PdS in P42/mmc by PBE → V/N 19.3 A^3/atom [expt.: PdS (P42/m): volume 17.07 Å³/atom (diffraction)]
Ga2S3 in R-3c by PBEsol → average electron effective mass 0.08 mₑ
Li8Se3O in Pm-3m by HSE06+D3(BJ) → calculated VBM–CBM gap 3.42 eV
TaNaN2 in R-3m, (11-20)-plane biaxial strain: -0.8% by rev-vdW-DF2 → calculated smallest valence-to-conduction band gap at the same k-point 1.957 eV
rhombohedral NbKO3 in R3m by PET-OMAD-S (machine-learned potential) → Debye temperature from elastic wave velocities 432.7 K
InTlS2 in I4/mcm by PBEsol → V/N 24.8 A^3/atom [expt.: InTlS2 (P63/mmc): volume 23.63 Å³/atom (diffraction)]
GaYN2 in P-4m2, (001)-plane biaxial strain: -3% by PBEsol → m_h* (harmonic average over directions) 1.305 mₑ, Hill shear modulus 20.51 GPa, Hill Young's modulus E_H 58.87 GPa, elastic stiffness constant C11 255.9 GPa, elastic stiffness constant C12 62.30 GPa
YGa2 in P6/mmm by PBEsol → in-plane ρ_0 × λ (⊥ c) 13.24 10⁻¹⁶ Ω m², c-axis resistivity–mean free path product 16.73 10⁻¹⁶ Ω m²
zinc-blende ZnSe in F-43m, at 1 GPa by PBEsol → V/N 22.0 A^3/atom [expt.: ZnSe (F-43m) at ambient pressure: volume 22.76 Å³/atom (diffraction)]
WCaO4 in I41/a by PBEsol → V/N 12.8 A^3/atom [expt.: volume 13.03 Å³/atom (diffraction)]
TaWSi4 in Cmmm by PBEsol → formation enthalpy -0.48 eV per atom
rock-salt TiC in Fm-3m, (001)-plane biaxial strain: -1.6% by optB88-vdW → density of states N(E) averaged over approximately E_F ± 0.2 eV 0.143 states/eV per atom, ħω_p (directional average) 3.614 eV, ab-plane unscreened plasma frequency 3.628 eV, unscreened plasma frequency along c 3.586 eV, mean ρ_0 × λ over crystal directions 23.40 10⁻¹⁶ Ω m², in-plane ρ_0 × λ (⊥ c) 23.47 10⁻¹⁶ Ω m²
Ru2Mg in Fd-3m by MACE-MPA-0 (machine-learned potential) → frequency of the lowest Γ-point optical mode (negative values denote imaginary frequencies) -69.03 cm^-1
W2Mo in I4/mmm by PBEsol → density of states N(E) averaged over approximately E_F ± 0.2 eV 0.507 states/eV per atom, average Fermi velocity 7.309 10⁵ m/s, Hill shear modulus 146.4 GPa, Hill Young's modulus E_H 379.7 GPa, elastic stiffness constant C11 529.2 GPa, elastic stiffness constant C12 203.8 GPa
Ru2Al3 in I4/mmm by PBEsol → formation enthalpy -0.67 eV per atom
zinc-blende InP in F-43m, at 2 GPa by GFN1-xTB (tight binding) → V/N 25.9 A^3/atom [expt.: InP (F-43m) at ambient pressure: volume 25.41 Å³/atom (diffraction)]
gamma-TiAl in P4/mmm by PBEsol → basal-plane ρ_e-ph at 300 K 16.74 μΩ cm, c-axis electron-phonon resistivity at 300 K 31.46 μΩ cm, electron-phonon coupling strength λ 0.439, electron mean free path λ (300 K) 5.095 nm [expt.: TiAl (phase not stated): resistivity 48.5 μΩ cm (fused sample)]
MoSiC2 in P-4m2 by PBEsol → density of states N(E) averaged over approximately E_F ± 0.2 eV 0.669 states/eV per atom, average Fermi velocity 3.931 10⁵ m/s, Hill shear modulus 65.87 GPa, Hill Young's modulus E_H 179.5 GPa, elastic stiffness constant C11 337.7 GPa, elastic stiffness constant C12 113.7 GPa
CaSn in Cmcm by PBEsol → ρ 4.494 g/cc, mean nearest-neighbour distance 3.062 Å, lattice constant a 4.740 Å, lattice constant b 11.44 Å, cell parameter along the c axis 4.327 Å, ⟨d_NN⟩ (Ca site, 15-fold coordination) 3.731 Å [expt.: a = 4.81, b = 11.54, c = 4.35 Å (base-centered orthorhombic Cmcm, single crystal, single-crystal X-ray diffraction, on the paper's own axes)]
Ruddlesden-Popper TiSr2O4 in I4/mmm, uniaxial [001] strain of -1.5%, laterally clamped by r2SCAN → calculated VBM–CBM gap 2.44 eV [expt.: unstrained TiSr2O4 (I4/mmm): band gap 3.5 eV (powder, UV-Vis against BaSO4)]
B2 ZnY, (001)-plane biaxial strain: -1% by PBE → density of states N(E) averaged over approximately E_F ± 0.2 eV 1.130 states/eV per atom, average Fermi velocity 2.890 10⁵ m/s, elastic strain energy 1.178 meV per atom, average of the two in-plane principal stresses (tension taken as positive) -0.878 GPa
rock-salt KCl in Fm-3m by PBE+D3(BJ) → Hill shear modulus 10.10 GPa, Hill Young's modulus E_H 25.66 GPa, elastic stiffness constant C11 45.68 GPa, elastic stiffness constant C12 5.06 GPa, elastic stiffness constant C44 6.07 GPa [expt.: shear modulus 10.5 GPa (rocksalt), Young's modulus 23 GPa (polycrystal, 298 K), C11 39.8 GPa (rock-salt, single crystal, 293 K), C12 6.6 GPa (single crystal, 300 K), C44 6.3 GPa (cubic, single crystal)]
YScN2 in R3m, lattice parameters set to ScInN2 values by PBEsol → m_h* (harmonic average over directions) 1.427 mₑ
Ga2Au in Fm-3m, uniaxial strain ε = -1.5% along [001] by PBE+D4 → density of states N(E) averaged over approximately E_F ± 0.2 eV 0.310 states/eV per atom, average Fermi velocity 11.07 10⁵ m/s, elastic strain energy 0.684 meV per atom, stress along the uniaxial loading direction (positive for tension) -0.773 GPa